Simulation summary

According to DFT (PBEsol), a (100)-oriented surface of IrB (Cmcm, No. 63) (slab thickness = 10.1 Å) has a calculated band gap of 0.00 eV.
According to vdW-DF3-opt1, a (100)-oriented surface of LiZnPO4 (I-4, No. 82) (slab thickness = 11.8 Å) has a calculated band gap of 3.78 eV.
At the HSE06 hybrid DFT level, ordered CaSi0.5Ge0.5O3 (Fm-3m, No. 225) shows a calculated band gap of 4.10 eV.
According to optB88-vdW, RbNa2Bi (Fm-3m, No. 225) has a calculated band gap of 0.00 eV.
At the r2SCAN meta-GGA level, ordered Ga2GeSe0.5S0.5 (I-4, No. 82) shows a calculated band gap of 0.99 eV.
According to HISS+SOC, a (010)-oriented surface of ordered Cs0.4Li0.6Br (C2/m, No. 12) (slab thickness = 6.5 Å) has a calculated band gap of 5.40 eV.
At the HSE12s level, Ca2PtAu (Amm2, No. 38) shows a calculated band gap of 0.00 eV.
At the DFT (PBEsol) level, EuRh2Ge2 (I4/mmm) shows a calculated band gap of 0.00 eV.
At the HSE06 hybrid DFT level, Ta5Co (C2/m, No. 12) shows a calculated band gap of 0.00 eV.
Experiment gives bulk LaSF (P4/nmm) a band gap of 2.71 eV (powder, diffuse reflectance). According to HSE06 hybrid DFT, a (11-20)-oriented surface of LaSF (P-6m2, No. 187) (slab thickness = 12.3 Å) has a calculated band gap of 2.82 eV.
Measurements on Cu0.8Ni0.2 (alloy) find a band gap of 0 eV (metallic, no gap). At the r2SCAN meta-GGA level, Cu4Ni (I4/m, No. 87) shows a calculated band gap of 0.00 eV.
At the DFT-LDA level, the (11-20) surface of Pb2O3 (R-3) (8.6 Å film) shows a calculated band gap of 1.05 eV.
As measured, bulk Te (P3221) has a band gap of 0.33 eV. At the HSEsol level, the (0001) surface of trigonal Te (P3121) (15.9 Å film) shows a calculated band gap of 0.00 eV.
According to HISS, the (110) surface of Zr4TiZn5 (P4/mmm) (4.6 Å film) has a calculated band gap of 0.00 eV.
According to HSE06 hybrid DFT, a (110) film of Fe5O8 (about 10 Å thick, with S for the outermost O) (remark: doubtful: the run may have ended in a false, metastable or unconverged electronic or spin state) has a calculated band gap of 0.42 eV.
According to HSE06 hybrid DFT, a (10-10)-oriented surface of Y3RhGa3Sn2 (P-62m, No. 189) (slab thickness = 12.4 Å) has a calculated band gap of 0.00 eV.
According to HISS, a (110)-oriented surface of Hf5MoRu4 (P4/mmm, No. 123) (slab thickness = 9.1 Å) has a calculated band gap of 0.00 eV.
According to TASK, the (010) surface of CuGeNO (Pmc21) (13.5 Å film) has a calculated band gap of 1.37 eV.
According to HSE06 hybrid DFT, a (0001)-oriented surface of ScPt2Zn2Ga2 (R-3m, No. 166) (slab thickness = 6.9 Å) has a calculated band gap of 0.00 eV.
According to HSE06 hybrid DFT, a (11-20)-oriented surface of La3BiS2 (P-3m1, No. 164) (slab thickness = 6.4 Å) has a calculated band gap of 0.00 eV.
At the HSE06 hybrid DFT level, a (110)-oriented film of Ca3Pd2Au (thickness: approx. 7 Å) shows a calculated band gap of 0.00 eV.
At the HSE06 hybrid DFT level, the (100) surface of CsCaBr3 (Cmcm) (8.6 Å film) shows a calculated band gap of 4.55 eV.
At the MS-PBEl level, ordered SrZnGe0.5Sn0.5 (P-6m2, No. 187) shows a calculated band gap of 0.00 eV.
According to HSE06 hybrid DFT, a (11-20)-oriented surface of Sr2IrZn (R3m, No. 160) (slab thickness = 10.8 Å) has a calculated band gap of 0.00 eV.